When Cs4Co3I12 (P21/c) is calculated with r²SCAN+rVV10, the average volume per atom is 37.9 A^3/atom.

When SrTi$_{2}$OF$_{5}$ (I4mm, No. 107) is calculated with r²SCAN, the D$_{calc}$ is 4.11 g cm⁻³, the cohesion energy is 5.59 eV per atom and the density of states at the Fermi level is 0.333 per eV per atom.

When Na$_{6}$MgS$_{4}$ (P6$_{3}$mc, No. 186) is calculated with r²SCAN, the enthalpy of formation is -1.36 eV per atom.

We ran r²SCAN+rVV10 on AgTaCl$_{7}$ (P2$_{1}$/m, No. 11) and found that its D$_{calc}$ is 3.77 g cm⁻³, its formation energy with respect to competing phases is 30 meV atom⁻¹ and its cohesion energy is 3.56 eV per atom.

When KTb(SO$_{4}$)$_{2}$ (P$\bar{3}$m1, No. 164) is calculated with HSE06 (remark: 4f levels left out), the calculated band-gap energy is 7.13 eV.

When GdCdAlTiO$_{6}$ (Pc, No. 7) is calculated with r²SCANh, the magnetic moment per atom is 0.70 μ_B/atom.

We ran PBE on HoAu$_{3}$ (P6$_{3}$/mmc, No. 194) and found that its incompressibility is 106 GPa.

When LiBiPoBr$_{2}$ (R3m, No. 160) is calculated with optB86b-vdW, the enthalpy of formation is -0.87 eV per atom.

We ran r²SCAN on NbTcO4 (P-421m) and found that its maximum local moment m$_{max}$ is 0.98 Bohr magnetons, its magnetization is 0.00 T and its min(E$_{non}$-FM) − E$_{FM}$ is -226 meV per magnetic atom.

We ran r²SCAN+D4 on PTeO$_{4}$F (P$\bar{1}$, No. 2) and found that its D$_{calc}$ is 4.21 g cm⁻³.

When Li$_{2}$PtH$_{4}$ (I4/mmm, No. 139) is calculated with r²SCAN, the enthalpy of formation is -0.47 eV per atom.

Experimentally, MgGeN2 (Pna21) has a density of 4.41 g/cm³ (X-ray density, X-ray powder diffraction). We ran PBE on orthorhombic magnesium germanium nitride and found that its D$_{calc}$ is 4.29 g cm⁻³, its formation energy with respect to competing phases is -243 meV atom⁻¹ and its cohesion energy is 4.50 eV per atom.

When VMnSi4 (P4/mmm) is calculated with r²SCAN, the average volume per atom is 12.0 A^3/atom.

We ran r²SCAN on VCr$_{2}$Ge$_{2}$ (Pbcm, No. 57) and found that its enthalpy of formation is -0.01 eV per atom.

When Gd$_{2}$LuRhS$_{6}$ (P2$_{1}$/c, No. 14) is calculated with r²SCAN, the average volume per atom is 20.8 A^3/atom.

As measured, BaY2NiO5 (Immm) has a band gap of 2.3 eV (photoemission and inverse photoemission). When BaY$_{2}$NiO$_{5}$ (Immm, No. 71) is calculated with r²SCAN, the calculated band-gap energy is 2.17 eV.

When Y$_{2}$Co$_{2}$Zn (Immm, No. 71) is calculated with r²SCAN, the magnetic moment per atom is 0.42 μ_B/atom.

When CuCl2 (C2/m) is measured, the cohesive energy is 2.85 eV per atom (heats of formation). When CuCl2 (tolbachite, C2/m) is measured, the density is 3.4 g/cm³. We ran r²SCAN+rVV10 on copper(II) chloride (Pnnm, No. 58) and found that its D$_{calc}$ is 3.54 g cm⁻³, its formation energy with respect to competing phases is 7 meV atom⁻¹ and its cohesion energy is 3.05 eV per atom.

We ran r²SCAN on LaBiIrO$_{6}$ (P$\bar{1}$, No. 2) and found that its D$_{calc}$ is 9.20 g cm⁻³, its formation energy with respect to competing phases is 51 meV atom⁻¹ and its cohesion energy is 5.09 eV per atom.

When ZrPd$_{2}$Be (Fm$\bar{3}$m, No. 225) is calculated with r²SCAN, the enthalpy of formation is -0.49 eV per atom.

When CsC2N3 (P1) is calculated with PBEsol, the D$_{calc}$ is 3.45 g cm⁻³.

We ran r²SCAN on Rb$_{3}$Ag$_{2}$Cu$_{2}$O$_{8}$ (P$\bar{1}$, No. 2) and found that its maximum local moment m$_{max}$ is 0.11 Bohr magnetons, its magnetization is 0.04 T, its unsigned degree of spin polarisation at E$_{F}$ is 100 % and its min(E$_{non}$-FM) − E$_{FM}$ is 26 meV per magnetic atom.

When VSiO$_{3}$ (R$\bar{3}$, No. 148) is calculated with r²SCAN+U, the D$_{calc}$ is 4.61 g cm⁻³ and the formation energy with respect to competing phases is 110 meV atom⁻¹.

We ran HISS on CaBi$_{2}$S$_{4}$ (R$\bar{3}$m, No. 166) and found that its calculated bandgap energy E$_{g}$ from HISS is 2.14 eV and its calculated HISS minimum direct gap minus fundamental gap is 0.00 eV.